Calculated properties

Formula, Symmetry, Case, observed, Method, Remark, Result
WTiHfC₂, R3m, -, -, r2SCAN+SOC, -, density of states within about 0.2 eV of the Fermi energy 0.229 states/eV per atom
In₂Ca, P6₃/mmc, -, -, PET-MAD-S 1.6 (machine-learned potential), -, cell volume per atom 27.1 Å³ per atom
zinc germanium dinitride (ZnGeN₂), R-3m, -, ZnGeN2 (Pna21): volume = 11.40 Å³/atom (diffraction), RPBE, -, cell volume per atom 10.2 Å³ per atom
Na2Zn, I4/mcm, -, -, PBEsol, -, cell volume per atom 25.8 Å³ per atom
delafossite copper indium oxide, -, -, "highest zone-centre phonon = 678 cm⁻¹ (3-layer polytype, powder, Raman)", PBEsol, without LO-TO splitting, highest optical phonon frequency at Γ 656 cm-1
AlGaN₂, R-3m, -, -, PBEsol, -, elastic modulus C33 591.0 GPa; elastic modulus C44 148.5 GPa; ν_VRH 0.209; longitudinal wave speed c_L in a polycrystal 9.136 km s⁻¹; polycrystalline shear wave velocity 5.543 km s⁻¹; θ_D from elastic constants 882.0 K
LiO₃Br, R3m, -, -, HSE06, -, theoretical lowest direct band-gap energy E_dir 5.506 eV
TaVCP, P-6m2, -, -, SevenNet-0 (machine-learned potential), without LO-TO splitting, highest optical phonon frequency at Γ 549 cm-1
zinc-blende aluminium arsenide, F-43m, uniaxial strain ∥ [001]: -1.6%, -, PET-OMAD-S (machine-learned potential), -, strain energy 1.128 meV atom⁻¹; stress along the uniaxial loading direction (positive for tension) -0.984 GPa
CuCaP, P6₃/mmc, -, -, PET-MAD-S 1.6 (machine-learned potential), -, cell volume per atom 18.3 Å³ per atom
dolomite (MgCaC₂O₆), -, P = 3 GPa, -, PBEsol, -, change in cell volume -3.003 %
B1 magnesium monosulfide, -, -, -, PBEsol, -, isotropic shear modulus μ (Hill approximation) 55.18 GPa; modulus of elasticity (Hill average) 134.3 GPa; elastic modulus C11 154.4 GPa; elastic modulus C12 41.51 GPa; elastic modulus C44 54.37 GPa; ν_VRH 0.217
RbYS2, R-3m, -2% biaxial strain in the (0001) plane, -, PBEsol, -, isotropic shear modulus μ (Hill approximation) 30.20 GPa; modulus of elasticity (Hill average) 75.82 GPa; elastic modulus C11 97.82 GPa; elastic modulus C12 29.20 GPa; elastic modulus C13 29.27 GPa
RuWN, R3m, -, -, SevenNet-l3i5 (machine-learned potential), -, cell volume per atom 11.9 Å³ per atom
periclase (magnesium monoxide), -, uniaxial strain ∥ [001]: +1.6%, "unstrained MgO (Fm-3m): volume = 9.31 Å³/atom (296 K, diffraction)", rigid-ion Morse (force field), -, cell volume per atom 9.6 Å³ per atom
WTa₃C₂, P3m1, -, -, RPBE, -, density of states within about 0.2 eV of the Fermi energy 0.311 states/eV per atom